Simulation summary

- CsCl-type ruthenium aluminide, under biaxial strain of -1.2% in the (001) plane: DFT (PBE) volume per atom 13 Å³ per atom; vs expt.: unstrained RuAl (Pm-3m): volume 13.39 Å³/atom (diffraction)
- La3 Sn1 [Pm-3m]: DFT-LDA near-Fermi-level density of states (DOS, window half-width ≈ 0.2 eV) 1.202 states/eV per atom, average vF 3.640 10⁵ m/s, G_Hill 26.22 GPa, polycrystalline Young's modulus (Hill) 67.12 GPa, single-crystal elastic constant C11 74.62 GPa, single-crystal elastic constant C12 38.88 GPa
- Cu1 Zr2 [I4/mmm]: DFT (PBE) enthalpy of formation -0.1 eV/atom; vs expt.: formation enthalpy -33 kJ/mol (by calorimetry)
- Ti3MoCN3 [Amm2], -3% biaxial strain in the (001) plane: DFT (PBEsol) volume per atom 9 Å³ per atom
- Ni3 Pt1 Si8 [Cmmm]: PET-OMat-S (machine-learned potential) lowest optical-branch frequency at the BZ center (negative for an imaginary mode) 54.01 cm-1
- WO3 (tungsten(VI) oxide) [Pm-3m], under biaxial strain of -1% in the (110) plane: DFT (PBEsol) density 7.057 g/cm³, ⟨dNN⟩ 1.894 angstrom, shortest W nearest-neighbour distance 1.885 angstrom, maximum first-shell bond length around tungsten 1.902 angstrom, relative change in the (110) interplanar spacing 0.788 %; vs expt.: unstrained WO3 (P21/c): density 7.16 g/cm³ (specific gravity)
- AgAlTe2 [P-3m1], +3% biaxial strain in the (0001) plane: DFT (PBEsol) (remark: doubtful) near-Fermi-level density of states (DOS, window half-width ≈ 0.2 eV) 0.190 states/eV per atom
- 2H-SiGe: SCAN volume per atom 21 Å³ per atom
- Pb2SnZrO6 [P4/mmm]: DFT (PBEsol) enthalpy of formation -2.0 eV/atom
- Ge2 Pt3 [Cmcm]: DFT (PBEsol) maximum first-shell bond length around platinum 2.924 angstrom
- Pt2 Se6 Sn1 [P-3m1]: PBE+D3(BJ) enthalpy of formation -0.4 eV/atom
- K1 Nb1 O6 Sr1 W1 [F-43m]: TPSS (remark: doubtful: it includes the strain energy of another functional's geometry) enthalpy of formation -2.5 eV/atom
- Pd1 Ru1 [P4/mmm], in the MnPd lattice: PW91 theoretical energy gap 0.0 eV
- Hf2 O6 Pb1 Sr1 [Amm2]: HSE06@PBE theoretical energy gap 4.9 eV
- C3 Pb1 Sn2 [P3m1]: DFT (PBE) (remark: doubtful: the gap is so narrow that the bands may be crossed or inverted) theoretical direct gap Eg,dir 0.053 eV
- CsCl-type AgLa: r2SCAN meta-GGA near-Fermi-level density of states (DOS, window half-width ≈ 0.2 eV) 0.845 states/eV per atom, average vF 5.324 10⁵ m/s
- SrCl2 (strontium chloride) [Pnnm], in the CaCl2 lattice: DFT (PBEsol) ⟨dNN⟩ 2.776 angstrom, mean bond length between the Sr site and its 6 nearest neighbours 2.779 angstrom
- S2 Sc1 Tl1 [P6_3/mmc], under biaxial strain of -1% in the (0001) plane: DFT (PBEsol) volume per atom 22 Å³ per atom
- 1T-platinum diselenide [P-3m1], under biaxial strain of -3% in the (0001) plane: rev-vdW-DF2 (remark: without LO-TO splitting) top zone-centre optical mode 223 cm-1
- Pb1 Se1 Sn1 Te1 [P4/mmm], under biaxial strain of -2% in the (001) plane: revTPSS energy relative to the unstrained structure 10.79 meV/atom, avg. in-plane stress (+ = tension) -2.984 GPa
- In1 N4 Sc2 Y1 [P4mm], under 2.5 GPa pressure: DFT (PBE) hole effective mass mh* harmonically averaged over directions 0.392 m_0
- Ag1 Au2 Sn1 [Fm-3m]: SevenNet-0 (machine-learned potential) enthalpy of formation -0.1 eV/atom
- Hf1 Mn6 Sn6 [P6/mmm], NSP calculation: DFT (PBE) energy relative to the FM-initialized state 511.3 meV per Mn atom
- Pb3MgO4 [P4/mmm]: SevenNet-0 (machine-learned potential) (remark: doubtful: the cell is unstable against strain in DFT) bulk elastic modulus 45 GPa